## sphalerite ZnTe, (111)-plane biaxial strain: +0.5%
PBEsol results
lattice constant a: 6.079 Å
density: 5.707 g/cm³
mean distance to the nearest neighbour: 2.628 Å
shortest distance from Zn to its first shell of neighbours: 2.628 Å
longest distance from Zn to its first shell of neighbours: 2.634 Å
strain normal to the (111) plane: -0.292 %
experimental value: unstrained ZnTe (sphalerite type, F-43m): density 5.641 g/cm³ (298 K, X-ray diffraction); unstrained ZnTe (zincblende, F-43m): a = 6.104 Å (298 K)

## CaF2-type PtGa2
PBEsol results
lattice constant a: 5.920 Å
density: 10.71 g/cm³
mean distance to the nearest neighbour: 2.564 Å
shortest distance from Pt to its first shell of neighbours: 2.564 Å
longest distance from Pt to its first shell of neighbours: 2.564 Å
experimental value: a = 5.931 Å (polycrystal, Guinier powder XRD)

## Ag (Fm-3m, cubic), 6 GPa
PBEsol results
lattice constant a: 3.995 Å
density: 11.24 g/cm³
mean distance to the nearest neighbour: 2.825 Å
shortest distance from Ag to its first shell of neighbours: 2.825 Å
longest distance from Ag to its first shell of neighbours: 2.825 Å
change in volume: -4.348 %
experimental value: Ag (Fm-3m) at ambient pressure: density 10.5 g/cm³ (pure); Ag (cubic, Fm-3m) at ambient pressure: a = 4.08 Å (300 K)